Simulation summary

Within r2SCAN, tetragonal Au2 Cu2 In1 Sn1 (#107) is found to have a formation energy of -0.11 eV/atom. Within r²SCAN+rVV10, LaNiO3 (R-3c) is found to have a theoretical band gap of 0.00 eV. When LaNiO3 (R-3c) is measured, the band gap is 0 eV (a metal, no gap). hexagonal Al3 Co1 Sc3 Sn2 (#189) was studied in optB88-vdW, where its formation energy equals -0.60 eV/atom. Within PBEsol+DMFT, TiSeTe (P3m1) (on the lattice of MnSeTe) is found to have a largest lasting moment of a d shell in the paramagnet of 0.112 μB, a largest instantaneous moment of a d shell of 1.506 μB and a mass enhancement of the quasiparticles of 1.143. orthorhombic C1 N1 Ti2 (#59) was studied in PBEsol, where its phonon-limited resistivity at 300 K equals 13.0 μΩ cm. Within SevenNet-l3i5 (machine-learned potential), tetragonal K1 O1 Rb5 S1 Te1 (#99) (remark: without LO-TO splitting) is found to have a highest zone-center phonon frequency of 253 cm-1. tetragonal Ge1 O4 Zn2 (#121) was studied in PBEsol on HSE06 bands + SOC, where its electron mobility at 300 K (mean over directions) equals 122.1 cm²/(V s), its electron mobility at 300 K (in the basal plane) equals 121.2 cm²/(V s) and its electron mobility at 300 K (along c) equals 123.9 cm²/(V s). LaPd2As2 (I4/mmm) was studied in AM05, where its density of states within about 0.2 eV of the Fermi level equals 0.326 states/eV per atom. monoclinic As1 F1 O3 S1 (#11) was studied in r2SCAN, where its theoretical smallest direct gap equals 4.558 eV. Within PBEsol, AuScS2 (R-3m) is found to have a formation energy of -1.21 eV/atom. BaCaPF (P4/nmm) was studied in r2SCAN, where its mean electron effective mass equals 1.08 m_e. Within rVV10, SeO2 (P42/mbc) (-2% biaxial strain in the (001) plane) is found to have a volume of 14.6 Å³/atom. As measured, unstrained SeO2 (P42/mbc) has a volume of 14.75 Å³/atom (286 K, diffraction). Ba4HfSnO8 (Cmmm) was studied in DD-r²SCANH, where its theoretical band gap equals 5.79 eV. monoclinic Pt5 Ru1 (#12) was studied in PET-MAD-S 1.6 (machine-learned potential) (remark: without LO-TO splitting), where its highest zone-center phonon frequency equals 198 cm-1. CaF2-type NiSi2 (-2.25% biaxial strain in the (110) plane, other dimensions held) was studied in HISS (remark: without LO-TO splitting), where its highest zone-center phonon frequency equals 390 cm-1. Within HSE06, BaY2Ag3 (P4/mmm) is found to have a density of states within about 0.2 eV of the Fermi level of 0.728 states/eV per atom. Within SOGGA11, tetragonal Ga1 Mg2 Sr1 Zn1 (#107) is found to have a volume of 26.5 Å³/atom. Within MS1, trigonal Mo6 Ta2 W1 (#162) is found to have a density of states within about 0.2 eV of the Fermi level of 0.460 states/eV per atom. Within DD-r²SCANH, hexagonal Cs1 S2 Sc1 (#194) is found to have a theoretical smallest direct gap of 4.169 eV. tetragonal Ag1 Pd1 Sr2 (#123) was studied in PET-OMAD-S (machine-learned potential), where its elastic constant C44 equals 19.32 GPa, its Poisson's ratio (Hill average) equals 0.288, its longitudinal speed of sound in a polycrystal equals 3.244 km/s, its transverse speed of sound in a polycrystal equals 1.770 km/s and its elastic Debye temperature equals 197.6 K. Within r2SCAN, monoclinic Cu2 Hg1 Se1 Si1 Te3 (#8) is found to have a lowest optical phonon at the zone centre (negative if imaginary) of 31.37 cm⁻¹. Within RPA@r²SCAN, tetragonal Ag1 Ni1 Ti2 (#123) is found to have a formation energy of -0.07 eV/atom. Within r2SCAN, orthorhombic Ca1 Fe1 Ge2 Ir1 (#22) is found to have a net magnetic moment of 0.56 μB/atom. trigonal C1 Nb1 Sn1 Ta1 (#164) was studied in PET-MAD-S 1.6 (machine-learned potential), where its shear modulus (Hill average) equals 60.08 GPa, its Young's modulus (Hill average) equals 156.7 GPa, its elastic constant C11 equals 190.7 GPa, its elastic constant C12 equals 72.74 GPa, its elastic constant C13 equals 119.1 GPa and its elastic constant C33 equals 220.3 GPa.